Crystal	Space group	Case	Functional	Remark	Calculated E_gap [eV]	measured
AlTaO4	P2/c	-	DFT-PBEsol	-	3.63	-
SbVC2	R3m	sheet, 2 layers	DFT-HSE06	doubtful: the step to a band edge, which was taken from another method's bands, may not hold here	0.61	-
Li2HfWO6	R3, #146	-	HSEsol	-	4.25	-
MgZnI4	P2/m	sheet, 2 layers	HSE06@PBE	-	2.86	-
wurtzite CdO	P63mc	-	AM05	-	0.00	CdO (phase not stated): band gap 0.84 eV (indirect)
zirconia	-	slab cut parallel to the (100) plane, around 7 Å in thickness	HSE06@PBE	-	5.45	-
MnFeGe4	-	slab cut parallel to the (100) plane, approximately 9 Å thick, with Pb on the outermost Ge sites	DFT-PBE	-	0.00	-
MgZnSe2	P63mc	(10-10) surface, 10.6 Å film	DFT-HSE06	-	2.50	-
GeSb2SeTe3	R3m, #160	two-dimensional crystal, 1L	DFT (LDA)	-	0.22	-
gallium(II) sulfide	R-3m, #166	-	PBE+D3(BJ)	-	1.52	GaS (3-layer polytype, R-3m): band gap 2.55 eV (film, room-temperature photoluminescence)
GeBrI	P3m1, #156	two-dimensional crystal, 1L	HSE06@PBE	-	3.13	-
Mn2RuGe	Ama2	(100) surface, 4.1 Å film	DFT-PBEsol	-	0.00	-
monoclinic cobalt monogermanide	-	(100) facet, 11.3 Å thick film	DFT (LDA)	-	0.00	bulk CoGe (P213): band gap 0 eV (metallic, no gap)
B1 sodium bromide	-	(001) facet, 12.1 Å thick film	HSE06@PBE	-	5.28	bulk NaBr (Fm-3m): band gap 7.1 eV
Al3InAsSb3	R3m, #160	(11-20) facet, 17.3 Å thick film	HSEsol	-	0.90	-
Zn4SSe2Te	P3m1	-	HSE06@PBE	-	1.27	-